Simulation summary

Zr2CS MAX phase (P63/mmc); r2SCAN; bulk modulus 173 GPa [experiment: bulk modulus = 186 GPa (powder, 295 K, synchrotron XRD in a diamond anvil cell to 46 GPa)]
chalcopyrite AgGaSe2; r²SCAN+rVV10; bulk modulus 60 GPa [experiment: bulk modulus = 65 GPa (chalcopyrite)]
Hf3BN2 (Cmcm); PBEsol; bulk modulus 252 GPa
Ca2Pd3Sb4 (I4/mmm); r2SCAN; bulk modulus 64 GPa